Simulation summary

* BeZn3SeTe3 in R3m, no. 160: r2SCAN meta-GGA volume 26 Å³ per atom
* Hg2Zn3Se2Te3 in R3m, no. 160: r2SCAN+D4 volume 28 Å³ per atom
* VRuIr2O8 in Immm, no. 71: SevenNet-0 (machine-learned potential) volume 11 Å³ per atom
* ZnHfN2 in P3m1, no. 156: HSE06 hybrid DFT volume 12 Å³ per atom
* Cs2CaZnAs2 in P-4m2, no. 115: HISS volume 32 Å³ per atom
* LuSe2 in C2/m, no. 12: optB88-vdW volume 26 Å³ per atom
* HfTiNbAu in P4mm, no. 99: mBEEF volume 18 Å³ per atom
* LiFePb2O6 in R3, no. 146: r2SCAN+rVV10 volume 11 Å³ per atom
* orthorhombic PdSn: MACE-MPA-0 (machine-learned potential) volume 20 Å³ per atom [measured: volume = 18.74 Å³/atom (diffraction)]
* LaZrCo2Si2 in P-3m1, no. 164: HSE06 hybrid DFT volume 17 Å³ per atom
* zirconium trisulphide (ZrS3) in P21/m, no. 11, -2.4% biaxial strain parallel to (001): rev-vdW-DF2 volume 20 Å³ per atom
* La3CaMg2 in P4/mmm: AM05 volume 33 Å³ per atom
* magnesium thioaluminate (MgAl2S4) in R-3m, no. 166: BEEF-vdW volume 22 Å³ per atom [measured: MgAl2S4 (Pnma): volume = 19.10 Å³/atom (diffraction)]
* B2NAs in P-4m2, no. 115, at a pressure of 7.5 GPa: DFT (PBEsol) volume 9 Å³ per atom
* Zr2Ti2Se3S5 in Cm: HSE06+D3(BJ) volume 21 Å³ per atom
* GeSi3 in P2/m: DFT-LDA volume 20 Å³ per atom
* Pt4NbV3 in I4/mmm, no. 139: optPBE-vdW volume 15 Å³ per atom
* BeZnSnPbSb4 in I-4, no. 82: HSE06 hybrid DFT volume 30 Å³ per atom
* Mg3ZnSe4 in I-42m: SevenNet-0 (machine-learned potential) volume 26 Å³ per atom
* NaBaAgSnTe4 in I-4: DFT (PBEsol) volume 34 Å³ per atom
* CoNi2In3 in P4/mmm: HSE06 hybrid DFT volume 16 Å³ per atom
* Rh7Sn in Fm-3m, no. 225: WC volume 14 Å³ per atom
* ZnMnP in P4/nmm, no. 129: MACE-MPA-0 (machine-learned potential) volume 13 Å³ per atom
* Sr4AuGa in P4/mmm, no. 123: SG4 volume 35 Å³ per atom